## tetragonal Al3PAs2 (#119), +2.4% [001] uniaxial strain
SCAN results
theoretical Eg^dir: 2.203 eV

## monoclinic ordered In0.75Al0.25As (#8), -0.5% (001) biaxial strain
HSE06@PBE results
theoretical Eg^dir: 0.875 eV

## monoclinic Rb2SrPbBr6 (#14)
PBE0@PBE results
theoretical Eg^dir: 4.067 eV

## ScInAlN3 (P3m1)
HSE06 results
theoretical Eg^dir: 2.966 eV

## tetragonal ordered Mg0.2Cd0.8Se0.4Te0.6 (#119), +0.75% [110] uniaxial strain
PBEsol results
theoretical Eg^dir: 0.699 eV

## tetragonal lanthanum tantalate (#115), lattice fixed to that of LuTaO4
PBEsol results
theoretical Eg^dir: 1.539 eV

## La2TiO5 (Pnma), -1% biaxial strain in the (010) plane
r2SCAN results
theoretical Eg^dir: 4.025 eV

## orthorhombic SrAl2ZrO6 (#44)
PBE0@PBE results
theoretical Eg^dir: 6.193 eV

## HfZr2GeO8 (Amm2)
PBEsol results
theoretical Eg^dir: 2.601 eV

## ZrO2 (Pca21), -1% biaxial strain in the (100) plane
HSE06 results
theoretical Eg^dir: 5.683 eV
expt.: unstrained ZrO2 (monoclinic, P21/c): smallest direct gap = 5.3 eV (electron energy loss spectroscopy)

## antifluorite lithia
LDA results
theoretical Eg^dir: 5.194 eV

## rhombohedral ordered PbS0.5Se0.5 (#166), +3% (11-20) biaxial strain
HSE06 results
theoretical Eg^dir: 0.995 eV
expt.: unstrained PbS0.5Se0.5 (alloy, Fm-3m): band gap = 0.33 eV (300 K)

## orthorhombic Ba2SrTi3O9 (#25)
HSE06 results
theoretical Eg^dir: 3.873 eV

## monoclinic SiCO4 (#5)
HSE06@PBE results
theoretical Eg^dir: 8.314 eV

## orthorhombic BTO
PBE results
theoretical Eg^dir: 2.925 eV
expt.: BaTiO3 (tetragonal, P4mm): smallest direct gap = 3.13 eV (single crystal, 298 K, from k^2 extrapolation, optical absorption edge)

## tetragonal Ba2ZnH6 (#139), lattice fixed to that of Pb2ZnH6
HSE06 results
theoretical Eg^dir: 2.191 eV